crystal	space group	system	theory	remark	result	experiment
K2MoOCl5	I4mm	-3% uniaxial strain along [100], other dimensions held	DFT-PBEsol	doubtful	mean electron effective mass 1.47 electron masses	-
Pb3SSe2	P-3m1	-1.5% biaxial strain in the (0001) plane	PET-MAD-S 1.6 (machine-learned potential)	without LO-TO splitting	highest zone-center phonon frequency 200 cm⁻¹	-
Ge3S5Te	P3m1	-	optB88-vdW	-	density of states within about 0.2 eV of the Fermi level 0.252 states/eV per atom	-
BaSrScFeO6	F-43m	-	DFT-PBEsol	doubtful: the gap is so narrow that the bands may be crossed or inverted	calculated band gap 0.07 eV	-
P	Pm-3m	at 10 GPa	DFT (r2SCAN)	-	calculated band gap 0.00 eV	P (black phosphorus (orthorhombic), Cmce) at ambient pressure: band gap 0.33 eV (4.4 K, scanning tunneling spectroscopy)
ScTiNi2	P4/mmm	-	DFT (r2SCAN)	-	volume 14.6 Å³ per atom	-
calcium magnesium boride Ca3MgB16	Pm	-	SevenNet-l3i5 (machine-learned potential)	-	volume 9.7 Å³ per atom	-
Sn2AsTeSe3	C2	-	SevenNet-0 (machine-learned potential)	without LO-TO splitting	highest zone-center phonon frequency 190 cm⁻¹	-
scandium aluminum bromide ScAlBr6	Fm-3m	-	TASK	-	mean electron effective mass 0.52 electron masses	-
ordered Mg0.2Cd0.8S0.8Te0.2	I-4m2	-	MACE-MPA-0 (machine-learned potential)	-	formation energy -0.75 eV per atom	-
nickel molybdenum oxide Ni2Mo3O8	P6_3mc	+2% biaxial strain in the (0001) plane	PBEsol+DMFT	doubtful: a label or description may not fit the structure that was computed	calculated band gap 0.61 eV	unstrained Ni2Mo3O8 (polar hexagonal A2Mo3O8 (kamiokite type), P63mc): band gap 1.7 eV (single crystal, optical transmittance)
ordered Al0.8Ga0.2P0.6As0.4	Cm	-	DFT-PBEsol	-	density 3.273 g/cm³; mean distance to the nearest neighbour 2.382 Å; lattice constant a 20.38 Å; lattice constant b 3.924 Å; lattice constant c 5.542 Å; β of the conventional cell 105.8 °	-
Mn-Cd-Al compound MnCdAl2	I4/mmm	-	DFT (LDA)	not the ground state	bulk modulus 129 GPa	-
U-Pt-Cd compound UPt4Cd	F-43m	-	rVV10	not the ground state	volume 19.0 Å³ per atom	-
ordered Hf0.5Ti0.5S0.5Se1.5	Pm	+3% shear strain between [010] and [100]	r2SCAN+D3(BJ)	-	energy relative to the unstrained cell 0.808 meV/atom; shear stress 0.372 GPa	-
strontium platinum silicide Sr2Pt4Si3	I-4m2	-2% biaxial strain in the (100) plane	DFT (LDA)	-	density of states within about 0.2 eV of the Fermi level 0.614 states/eV per atom	-
orthorhombic BaSiO3	-	-2.4% biaxial strain in the (100) plane	DFT-PBEsol	-	volume 15.3 Å³ per atom	-
Sn4C2AsSe	P-6m2	-	DFT (r2SCAN)	-	volume 18.8 Å³ per atom	-
Sr2PdAg	P4/mmm	-	AM05	-	volume 26.8 Å³ per atom	-
Fe-Co-Pd-Mn compound Fe3CoPdMn	P3m1	at 10 GPa	hybrid DFT (HSE06)	-	volume 12.6 Å³ per atom	-
Ag-Cu compound Ag4Cu3	I4/mmm	-	PET-OMat-S (machine-learned potential)	-	volume 15.2 Å³ per atom	-
Ta3Co5	Cmmm	-	DFT (r2SCAN)	-	density of states within about 0.2 eV of the Fermi level 0.870 states/eV per atom	-
lanthanum iridium rhodium germanide La2Ir3RhGe4	P-4m2	at 5 GPa	DFT-PBEsol	doubtful: the k-mesh, or the interpolation on it, may be too coarse	density of states within about 0.2 eV of the Fermi level 0.561 states/eV per atom	-
copper indium fluoride Cu5InF8	C2/m	-	PET-MAD-S 1.6 (machine-learned potential)	doubtful: it relaxed to a cell whose proportions differ from the given one's by over 8%	volume 13.8 Å³ per atom	-